* Ba$_{2}$ZrTiO$_{6}$ [P4/mmm], uniaxially strained by +3% along [110]: DFT (PBEsol) V/N 14 Å³ per atom
* WSSe [P-3m1]: SevenNet-0+D3(BJ) (machine-learned potential) V/N 19 Å³ per atom
* WGeSi [Cm]: DFT (PBEsol) V/N 14 Å³ per atom
* GaAs: PW91 V/N 24 Å³ per atom; vs experiment: volume 22.59 Å³/atom (diffraction)
* Ni$_{3}$Fe$_{3}$Sn$_{2}$ [P$\bar{6}$m2]: MACE-MPA-0 (machine-learned potential) V/N 14 Å³ per atom
* GaAlBN$_{3}$ [P3m1], at 3 GPa: DFT (r2SCAN) V/N 9 Å³ per atom
* GeSiO4 [P21], at 12 GPa: MACE-MPA-0 (machine-learned potential) V/N 11 Å³ per atom
* Ga$_{2}$SbAs [Pmn2$_{1}$]: DFT (PBEsol) V/N 26 Å³ per atom
* KLaTi2O6 [Amm2]: DFT (PBE) V/N 12 Å³ per atom
* GeSi$_{5}$C$_{6}$ [P3m1]: DFT (PBEsol) V/N 11 Å³ per atom
* Co$_{3}$NiSi$_{8}$ [R$\bar{3}$m], uniaxially strained by +0.5% along [11$\bar{2}$0]: GFN1-xTB (tight binding) V/N 14 Å³ per atom
* MnFePt$_{6}$ [Fm$\bar{3}$m]: DFT (r2SCAN) V/N 15 Å³ per atom
* AlCl3 (aluminum chloride) [C2/m], -0.75% (001) biaxial strain: PET-MAD-S 1.6+D3(BJ) (machine-learned potential) V/N 22 Å³ per atom; vs experiment: unstrained AlCl3 (C2/m): volume 22.09 Å³/atom (diffraction)
* CsKSn$_{2}$I$_{6}$ [P4/mmm]: DFT (PBEsol) V/N 46 Å³ per atom
* Sn$_{5}$Si$_{7}$ [Cm]: GFN1-xTB (tight binding) V/N 26 Å³ per atom
* willemite-II Si$_{3}$N$_{4}$: DFT (PBE) V/N 10 Å³ per atom; vs experiment: Si3N4 (P63/m): volume 10.39 Å³/atom (200 K, diffraction)
* TaNbVC$_{2}$ [R3m], uniaxially strained by +1.5% along [0001]: PET-OMAD-S (machine-learned potential) V/N 12 Å³ per atom
* MoSi2-type Cr$_{2}$Al: DFT (PBEsol) V/N 12 Å³ per atom
* BaFe$_{2}$TiO$_{6}$ [R3], uniaxially strained by -1% along [0001]: DFT (PBEsol) V/N 11 Å³ per atom
* WMoS$_{4}$ [R3m], uniaxially strained by +1.5% along [1$\bar{1}$00]: GFN1-xTB (tight binding) (remark: doubtful: it relaxed to a cell whose proportions differ from the given one's by over 8%) V/N 17 Å³ per atom
* LaPb$_{3}$ [Pm$\bar{3}$m]: DFT (PBE) V/N 31 Å³ per atom; vs experiment: volume 30.16 Å³/atom (diffraction)
* BaCa$_{3}$O$_{4}$ [C2/m]: PBE+D3(BJ) V/N 16 Å³ per atom
* SnGeO$_{4}$ [I4$_{1}$/a]: revPBE V/N 11 Å³ per atom
* Zn$_{4}$Se$_{2}$TeS [Pmm2]: SevenNet-0 (machine-learned potential) V/N 24 Å³ per atom